Computed values

* BN (F-43m), at 3 GPa: GW (G0W0@PBE) (remark: doubtful: the pseudopotential, basis or grid may have caused an error) calculated minimum direct energy gap 10.90 eV; vs expt.: BN (hexagonal layered, P63/mmc): smallest direct gap = 6.36 eV (film, 300 K, photocurrent excitation spectroscopy)
* C2SiW (#115): PBE atomic volume 11.9 A^3/atom
* KLaC2O6 (Cm), -1.5% biaxial strain in the (001) plane: PBEsol calculated bandgap 4.07 eV
* HfZr2N3 (hafnium zirconium nitride) (#12): PET-OMAD-S (machine-learned potential) energy relative to the C2/m ordering with 44% unlike pairs 0.549 meV per atom
* GeMnO3 (#161), -3.6% biaxial strain parallel to (0001): PBE strain component in the direction normal to (0001) 3.398 %
* ordered AlAs0.25Sb0.75 (#160), +2% biaxial strain parallel to (0001): PET-OMat-S+D3(BJ) (machine-learned potential) lowest q = 0 optical phonon frequency ν_opt (minus sign if imaginary) 39.89 cm-1
* Fe2CoNiB2 (iron cobalt nickel boride) (#42), +0.75% biaxial strain parallel to (001): revPBE magnetic moment per atom 0.78 μB/atom
* Al3B5N8 (#25), at a pressure of 3 GPa: LDA (remark: doubtful) conduction-band effective mass 0.88 m₀
* Ga2TiO5 (C2/c): PBE conduction-band effective mass 1.26 m₀
* Li2GeWO6 (P4/m): PBEsol E_f -2.00 eV per atom
* In2NP (P-4m2): RPBE (remark: without LO-TO splitting) top zone-centre optical mode 402 cm-1
* Cd2S3SeZn2 (#6): RPBE atomic volume 24.6 A^3/atom
* O4SiTi (#216), +3.6% shear deformation between [110] and [001]: HSE06 (remark: doubtful: it includes the strain energy of another functional's geometry) E_strained − E_unstrained 3.322 meV per atom
* Co2PtNi2 (R3m): SevenNet-l3i5 (machine-learned potential) bulk modulus K 160 GPa
* LaAl2BO6 (R32): MACE-MPA-0 (machine-learned potential) lowest q = 0 optical phonon frequency ν_opt (minus sign if imaginary) 52.81 cm-1
* SnSiGe2 (Cm): GFN1-xTB (tight binding) energy relative to the Cm ordering with 61% unlike pairs 21.57 meV per atom